Simulation summary

O$_{7}$Sc$_{2}$Sn$_{2}$ in Fd$\bar{3}$m, at p = 6 GPa
functional: PBE
calculated band gap: 2.88 eV

2H-S$_{2}$Sn, +1.6% isotropic strain within the (0001) plane
functional: LDA
calculated band gap: 0.86 eV
expt.: unstrained S2Sn (P-3m1): band gap = 2.14 eV (300 K, optical absorption)

ordered PbW$_{0.5}$Mo$_{0.5}$O$_{4}$ in I$\bar{4}$, -1.5% isotropic strain within the (100) plane
functional: PET-OMat-S (machine-learned potential)
volume: 15.4 Å³ per atom

SSn, isolated sheet, ε$_{biax}$ = +1.5% in plane
functional: r²SCAN
remark: doubtful: it relaxed to a cell whose proportions differ from the given one's by over 8%
hole mass (harmonic mean over directions): 0.940 m_e
energy relative to the unstrained cell: 2.053 meV/atom
mean in-plane stress, positive in tension: 0.595 N/m

GePbSi$_{14}$ in P$\bar{4}$2m
functional: PET-OMAD-S (machine-learned potential)
remark: without LO-TO splitting
highest zone-center phonon frequency: 486 cm⁻¹

KTiPBr2 in P-6m2
functional: PBE
formation energy: -1.10 eV per atom

B$_{3}$Ga$_{2}$P$_{6}$Sc in P3m1
functional: PBE
density: 3.383 g/cm³
mean distance to the nearest neighbour: 2.136 Å
lattice constant a: 3.491 Å
lattice constant c: 18.73 Å
mean distance from the P site to its first shell of neighbours: 2.221 Å

CGe$_{2}$Si in P3m1, +1.5% isotropic strain within the (0001) plane
functional: LDA
energy relative to the unstrained cell: 3.970 meV/atom
mean in-plane stress, positive in tension: 3.034 GPa